First-principles data

crystal & space group & system & theory & remark & result & measured \\
\hline
monoclinic GeSeSn₄Te₄ & Cm, no. 8 & - & GGA-PBEsol & - & cell length a 7.513 angstrom; b 4.338 angstrom; lattice constant c 18.04 angstrom & - \\
A15 AlMo₃ & Pm3̄n, no. 223 & - & GGA-PBEsol & - & cell length a 4.923 angstrom & a = 4.95 Å (A15) \\
tetragonal AlCuPt₂ & P4/mmm, no. 123 & Ge-for-Al substitution (GeAl), on 1 of 8 sublattice sites & LDA & - & cell length a 3.909 angstrom; lattice constant c 3.489 angstrom; doped-site bond distance d_avg, averaged over the 12 nearest neighbours 2.681 angstrom; volume change per atom 0.391 % & - \\
SnSi2 & F222 & Bi substituting for Sn, under +1.6% of biaxial strain in the (110) plane, 10% Bi & GGA-PBEsol & - & cell length a 5.724 angstrom; b 5.892 angstrom; lattice constant c 17.71 angstrom; doped-site bond distance d_avg, averaged over the 4 nearest neighbours 2.691 angstrom; volume change per atom 0.098 % & - \\
cubic rubidium auride (RbAu) & Pm3̄m, no. 221 & - & r²SCAN & - & cell length a 4.099 angstrom & a = 4.107 Å (diffraction) \\
trigonal ordered Si₀.₅Ge₀.₅ & P3̄m1, no. 164 & Ga-for-Si substitution (GaSi) (next to 4 Si), 6.25% Ga doping, -1.2% biaxial strain in the (0001) plane & GGA-PBEsol & - & cell length a 3.869 angstrom; lattice constant c 13.04 angstrom; volume change per atom 0.495 % & - \\
tetragonal zinc tin diphosphide (ZnSnP₂) & P4̄m2, no. 115 & - & GGA-PBE & - & cell length a 4.043 angstrom; lattice constant c 5.679 angstrom & - \\
Sn3S5Se & Cm & As substituting for S (site 5 of 5), 6.67% As & PBE+D3(BJ) & - & cell length a 13.01 angstrom; b 3.732 angstrom; lattice constant c 8.532 angstrom; doped-site bond distance d_avg, averaged over the 3 nearest neighbours 2.697 angstrom; volume change per atom -2.043 % & - \\
rock-salt lead(II) selenide & - & Ag-for-Pb substitution (AgPb), doped with 25% silver & GGA-PBE & - & cell length a 6.057 angstrom; doped-site bond distance d_avg, averaged over the 6 nearest neighbours 3.028 angstrom; volume change per atom -7.592 % & - \\
tetragonal AgLaPb₅ & P4/mmm, no. 123 & Hf-for-La substitution (HfLa), on 1 of 4 sublattice sites & GGA-PBEsol & - & cell length a 4.864 angstrom; lattice constant c 8.359 angstrom; doped-site bond distance d_avg, averaged over the 12 nearest neighbours 3.363 angstrom; volume change per atom -1.460 % & - \\
tetragonal Al₃As₂Sb & I4̄m2, no. 119 & - & GGA-PBE & - & cell length a 4.175 angstrom; lattice constant c 17.66 angstrom; density 3.802 g/cm³; avg. NN distance rNN 2.533 angstrom; shortest interatomic distance 2.509 angstrom & - \\
rhombohedral CuSe₂Zn & R3m, no. 160 & P-for-Se substitution (PSe) (next to 3 Cu and 1 Zn), doped with 12.5% phosphorus & GGA-PBEsol & - & cell length a 3.867 angstrom; lattice constant c 19.11 angstrom; doped-site bond distance d_avg, averaged over the 4 nearest neighbours 2.265 angstrom; volume change per atom -1.861 % & - \\
monoclinic ordered RuGe₀.₅Si₀.₅ & P2₁, no. 4 & - & GGA-PBE & - & cell length a 4.806 angstrom; b 4.815 angstrom; lattice constant c 4.825 angstrom; density 9.008 g/cm³; avg. NN distance rNN 2.428 angstrom; lattice parameter β (conventional cell) 91.03 ° & - \\
tetragonal In₄K & I4/mmm, no. 139 & - & GGA-PBE & - & cell length a 4.949 angstrom; lattice constant c 12.95 angstrom & - \\
LaY2ScO6 & R3 & - & GGA-PBE & - & cell length a 5.818 angstrom; lattice constant c 14.81 angstrom & - \\
BaAu5 & P6/mmm & - & r²SCAN & doubtful: the k-mesh, or the interpolation on it, may be too coarse & cell length a 5.870 angstrom; lattice constant c 4.483 angstrom & a = 5.69, c = 4.542 Å (diffraction) \\